DFT results

Calculations on antiperovskite Mn₃PdN (space group Pm3̄m) with r2SCAN meta-GGA (remark: not the ground state) yield a computed E_gap of 0.00 eV.
Calculations on GeSi₂O₆ (space group C222) with r2SCAN meta-GGA yield an average electron effective mass of 0.53 m_e.
With DFT (PBEsol), we obtain for LiInPtSn (space group F4̄3m) a ρ of 10.16 g/cm³, a ⟨dNN⟩ of 2.849 Å, a unit-cell edge length a of 6.579 Å and an average distance from the In site to its 8 nearest neighbors of 2.849 Å.
Calculations on tetragonal perovskite lead titanate with DFT (PBEsol) yield a unit-cell edge length a of 3.875 Å, a ρ of 7.997 g/cm³ and a ⟨dNN⟩ of 1.999 Å. Experimentally, PbTiO3 (P4mm) has a = 3.896, c = 4.136 Å (tetragonal perovskite type) and a density of 7.97 g/cm³ (tetragonal perovskite).
Calculations on Si4C3Ge (space group Pm) (+2% biaxial strain in the (001) plane, other dimensions held) with DFT (PBEsol) yield a ⟨dNN⟩ of 1.974 Å, a shortest bond length from Si to its first coordination sphere of 1.872 Å and a longest Si–neighbour distance in the first coordination sphere of 2.309 Å.
With PBE+D3(BJ), we obtain for tellurium (space group Pm3̄m) a ρ of 6.751 g/cm³, a ⟨dNN⟩ of 3.154 Å, a unit-cell edge length a of 3.154 Å and a shortest Te–X distance (X any atom) of 3.154 Å. Experimentally, Te (rhombic) has a density of 6.24 g/cm³ (293 K).
With PBE+D3(BJ), we obtain for InGa3Se4 (space group P3m1) (+1.5% uniaxial strain along [11-20]) a unit-cell edge length a of 3.840 Å, a c-axis lattice parameter of 16.00 Å, a ρ of 5.152 g/cm³, a ⟨dNN⟩ of 2.517 Å, a shortest bond length from Se to its first coordination sphere of 2.496 Å and a longest Se–neighbour distance in the first coordination sphere of 2.621 Å.
With DFT (PBE), we obtain for Zr₂Nb₂CrC₅ (space group R3̄m) (remark: doubtful) an enthalpy of formation of -0.54 eV per atom.
Calculations on a sheet of HfNBr (+2% biaxial strain in its plane) with PBE0@PBE yield a computed smallest direct gap of 3.781 eV.
Calculations on V₆CN₂ (space group P312) with DFT (PBEsol) yield a cell volume per atom of 10.4 Å^3/atom.
Calculations on PbZrO3 (space group P4mm) (+3.6% biaxial strain in the (100) plane, other dimensions held) with DFT (PBE) yield an average electron effective mass of 0.35 m_e.
With DFT-LDA, we obtain for SnGeSe4 (space group P21/c) a cell volume per atom of 24.9 Å^3/atom.
With DFT-LDA, we obtain for 3C-SiC (space group F-43m) (at 2.5 GPa) a cell volume per atom of 10.0 Å^3/atom. In experiments on SiC (F-43m) at ambient pressure, the volume is 10.35 Å³/atom (diffraction).
With r2SCAN meta-GGA, we obtain for Fe₉CoPt₂ (space group P2/m) (under +3.6% shear between [001] and [010]) a magnetic moment per atom of 2.35 μB/atom.
Calculations on AsFeO₃ (space group R3m) with SevenNet-0 (machine-learned potential) yield a stiffness matrix element C11 of 138.3 GPa, a stiffness matrix element C12 of 82.76 GPa, a stiffness matrix element C13 of 37.05 GPa, a stiffness matrix element C33 of 98.29 GPa, a stiffness matrix element C44 of 3.69 GPa and a maximum zone-centre vibrational frequency of the computational cell of 678.4 cm⁻¹.
Calculations on Co₃Ni₃PdZn (space group P4mm) (-1% isotropic strain within the (110) plane) with DFT (PBEsol) yield a unit-cell edge length a of 2.540 Å, a c-axis lattice parameter of 13.87 Å, a ρ of 9.740 g/cm³, a ⟨dNN⟩ of 2.445 Å, a shortest bond length from Co to its first coordination sphere of 2.399 Å and a longest Co–neighbour distance in the first coordination sphere of 2.613 Å.